Simulation summary

GGA-PBE gives RbCuAlN2 (P-4m2) (-1% biaxial strain in the (001) plane) a volume per atom of 17 Å3/atom.
PET-OMat-S (machine-learned potential) gives hafnia (HfO2) (P42/nmc, tetragonal) a volume per atom of 11 Å3/atom. In the lab, HfO2 (P21/c) shows a volume of 11.53 Å³/atom (diffraction).